CSc3Sn in Pm-3m, neutral Sn vacancy, cell size N_atoms = 35 / DFT (PBEsol) / average outward breathing displacement of the defect's nearest neighbours: 0.027 Å / maximum host-atom displacement: 0.037 Å
Hf3S5Se in Cm, two-dimensional crystal, 1-layer / HSE06@PBE / conduction band minimum below the vacuum level: 4.73 eV
B1 HfN, (001) facet, 9.0 Å thick / DFT (PBEsol) / theoretical bandgap: 0.00 eV; vs experiment: bulk HfN (Fm-3m): band gap = 0 eV (a metal, no gap)
As2Pd in Pa-3 / r2SCAN meta-GGA / density: 7.774 g/cc / mean nearest-neighbour (NN) spacing: 2.454 Å / cell parameter a: 6.027 Å / mean interatomic distance between palladium and its 6 nearest neighbouring atoms: 2.517 Å; vs experiment: density = 7.935 g/cm³ (pyrite, 298 K), a = 5.98 Å (pyrite)
NaCl-type MgSe, (001) facet, 10.9 Å thick / r2SCAN meta-GGA / mean nearest-neighbour (NN) spacing: 2.671 Å / slab thickness d between the centres of the outermost atoms: 8.401 Å / closest atom–atom distance: 2.614 Å
Bi2Sb2Se3Te3, two-dimensional crystal / PW91 / theoretical bandgap: 0.75 eV
AlGaInP3 in P3m1, (11-20) facet, 4.0 Å thick / DFT (PBEsol) / ionization energy: 5.70 eV
thortveitite-type As2Mg2O7, (110) facet, 10.3 Å thick / PBE+D3(BJ) (remark: doubtful: the cells may differ in a second way, such as a distortion that only some of them made, so their differences needn't come from the stated change) / ionization energy: 7.66 eV
Ti3MoN2 in Imm2, (100) surface, 4.1 Å film / r2SCAN meta-GGA / mean nearest-neighbour (NN) spacing: 2.038 Å / slab thickness d between the centres of the outermost atoms: 2.718 Å / closest atom–atom distance: 2.008 Å
GeSb2Se2Te2 in Cm, two-dimensional crystal, 2-layer / DFT (PBE) / theoretical bandgap: 0.00 eV
InGa2As2Bi in P3m1, (11-20) surface, 8.6 Å film / DFT (PBEsol) / conduction band minimum below the vacuum level: 3.91 eV
GaN, (10-10) facet, 11.2 Å thick / DFT (PBE) / theoretical bandgap: 1.47 eV; vs experiment: bulk GaN (hexagonal, P63mc): band gap = 3.36 eV (300 K)
AsPTa2 in Imm2, (010) facet, 6.8 Å thick / DFT (PBEsol) / D(E) averaged from about 0.2 eV below to about 0.2 eV above EF: 0.526 states/eV per atom
PbCdTe2 in R3m / PBE+D3 (remark: doubtful: it includes the strain energy of another functional's geometry) / formation enthalpy: -0.21 eV atom⁻¹
Hf2Si8TiZr in Pm, neutral Ti on the Hf site (site 2 of 2), cell size N_atoms = 24 / DFT-LDA / D(E) averaged from about 0.4 eV below to about 0.4 eV above EF: 0.265 states/eV per atom
Fe9Gd2Th in R3m / DFT (PBEsol) / D(E) averaged from about 0.4 eV below to about 0.4 eV above EF: 1.187 states/eV per atom / electron spin polarization in an energy window around EF: -25.20 % / highest spin magnetic moment among all atomic sites: 6.807 μ_B / mixing energy relative to ThFe3 and GdFe3 in the R-3m structure: -5.604 meV atom⁻¹
CNb2 in P-3m1, B substitutional on C, sublattice concentration 1/9 / DFT (PBEsol) / D(E) averaged from about 0.4 eV below to about 0.4 eV above EF: 0.551 states/eV per atom
Al2In3P5 in R3m, (11-20) facet, 8.1 Å thick / DFT (PBEsol) / theoretical minimum direct energy gap: 1.580 eV; vs experiment: Al2In3P5 (alloy, P63mc): band gap = 2.23 eV (nanostructure, 300 K, photoluminescence)
Bi2MnSe4 in P-1, Pb substitutional on Bi (7-fold site), sublattice concentration 1/8 / r2SCAN meta-GGA (remark: not the ground state) / theoretical largest Eg near the Fermi energy: 0.949 eV / theoretical gap between the highest occupied and lowest unoccupied levels: 0.000 eV
CsNa3O2 in C2/m, (100) facet, 20.1 Å thick / DFT-LDA / ionization energy: 2.68 eV
Ge5N8Si in I-4, neutral Ge vacancy (site 1 of 2), 28-atom supercell, elemental reference states / DFT (PBEsol) / defect formation energy: 8.32 eV
orthorhombic MnP in Pnma, (001) surface, 8.8 Å film / DFT (PBE) / γ_surf: 1.95 J/m²
Hf2Pd in I4/mmm, (110) facet, 11.5 Å thick / MACE-MPA-0 (machine-learned potential) / γ_surf: 1.65 J/m²
Co4HfSi4Zr in P4/mmm, Al substitutional on Co, x_Al = 25% / PW91 / D(E) averaged from about 0.4 eV below to about 0.4 eV above EF: 0.405 states/eV per atom
PdSSe in P21/c, neutral Pd vacancy (site 1 of 2), 24-atom supercell, elemental reference states / optB88-vdW (remark: doubtful: it includes the strain energy of another functional's geometry) / defect formation energy: 1.39 eV
AsMn2Na2P in P4mm, O substitutional on P, sublattice concentration 1/4 / DFT (PBEsol) / D(E) averaged from about 0.4 eV below to about 0.4 eV above EF: 0.564 states/eV per atom / electron spin polarization in an energy window around EF: -8.56 % / total spin moment ms of the cell: 13.6 μ_B / highest spin magnetic moment among all atomic sites: 1.827 μ_B
Sn3Ge4SeTe6 in Cm / r2SCAN meta-GGA / cell parameter a: 7.834 Å / lattice parameter b: 4.270 Å / c lattice constant: 24.96 Å
HfNTi in Cmmm, (010) facet, 14.9 Å thick / r2SCAN+rVV10 / electron work function: 3.68 eV
ScInF6 in R-3 / r2SCAN meta-GGA / direction-averaged optical dielectric constant: 2.171 / zero-frequency electronic refractive index (directional average): 1.474 / ne − no: 0.011
K4NbS12Ta3 in R3m / DFT (PBEsol) (remark: doubtful: the gap is so narrow that the bands may be inverted) / directional harmonic mean hole mass ⟨1/mh*⟩⁻¹: 0.651 m0
In2SSe in P-3m1, two-dimensional crystal, 1-layer / HSEsol / theoretical minimum direct energy gap: 2.631 eV
SSb2SeTe in R3m, two-dimensional crystal, 2-layer / HSE06@PBE (remark: doubtful) / conduction band minimum below the vacuum level: 5.39 eV